Y$_{2}$PS (P4/mmm)
functional: PET-OMAD-S (machine-learned potential)
shear modulus (VRH average): 52.76 GPa
E$_{Hill}$: 133.4 GPa
Γ-point frequency of the computational cell's topmost phonon branch: 299.9 cm⁻¹
alloy formation enthalpy from the Fm$\bar{3}$m parent compounds YS and YP: -56.99 meV atom⁻¹
Poisson's ratio (Hill): 0.264
isotropic aggregate V$_{P}$: 5.904 km/s

AlCl3 (#167)
functional: GGA-PBEsol
shear modulus (VRH average): 34.42 GPa
E$_{Hill}$: 81.02 GPa
c$_{11}$: 75.04 GPa
c$_{12}$: 9.05 GPa
c$_{13}$: 28.45 GPa

wurtzite MgTe
functional: GGA-PBEsol
shear modulus (VRH average): 11.13 GPa
E$_{Hill}$: 30.30 GPa
c$_{11}$: 52.51 GPa
c$_{12}$: 31.01 GPa
c$_{13}$: 26.26 GPa

zinc-blende HgSe (F-43m), at 8 GPa
functional: GGA-PBEsol
shear modulus (VRH average): 7.22 GPa
E$_{Hill}$: 21.09 GPa
c$_{11}$: 92.93 GPa
c$_{12}$: 87.04 GPa
c$_{44}$: 12.95 GPa
Poisson's ratio (Hill): 0.461
measured: HgSe (F-43m) at ambient pressure: shear modulus 14.8 GPa (isotropic average of measured elastic constants), C44 22.7 GPa (ultrasonic wave velocities), Poisson's ratio 0.361 (isotropic average of measured elastic constants); HgSe (cubic, F-43m) at ambient pressure: C12 44 GPa; HgSe (zinc blende, F-43m) at ambient pressure: C11 62.2 GPa (292 K, ultrasound)

ScB$_{2}$C$_{2}$ (P4/mbm)
functional: PET-OMAD-S (machine-learned potential)
shear modulus (VRH average): 117.9 GPa
E$_{Hill}$: 292.9 GPa
c$_{11}$: 558.9 GPa
c$_{12}$: 264.1 GPa
c$_{13}$: 27.82 GPa
c$_{33}$: 225.9 GPa

AlSb (F-43m), +3% uniaxial strain along [001]
functional: GGA-PBEsol
shear modulus (VRH average): 28.86 GPa
E$_{Hill}$: 72.86 GPa
strain-induced change in total energy: 4.620 meV atom⁻¹
σ (uniaxial, tension positive): 1.722 GPa
Poisson's ratio (Hill): 0.262
measured: unstrained AlSb (F-43m): shear modulus 33 GPa (polycrystal, 298 K); unstrained AlSb (zincblende, F-43m): Young's modulus 79.4 GPa (isotropic polycrystal average), Poisson's ratio 0.33

NbRuPtAl (P4mm)
functional: PET-MAD-S 1.6 (machine-learned potential)
shear modulus (VRH average): 65.44 GPa
E$_{Hill}$: 177.0 GPa
c$_{11}$: 245.5 GPa
c$_{12}$: 180.6 GPa
c$_{13}$: 166.2 GPa
c$_{33}$: 283.2 GPa

wurtzite SiC, +1.5% biaxial strain in the (10-10) plane
functional: GGA-PBEsol
shear modulus (VRH average): 180.5 GPa
E$_{Hill}$: 417.0 GPa
strain-induced change in total energy: 7.589 meV atom⁻¹
mean biaxial stress (tension positive): 7.903 GPa
Poisson's ratio (Hill): 0.155
measured: unstrained SiC (phase not stated): shear modulus 168 GPa (298 K), Poisson's ratio 0.19 (ceramic, sintered); unstrained SiC (α, P63mc): Young's modulus 440 GPa (particles)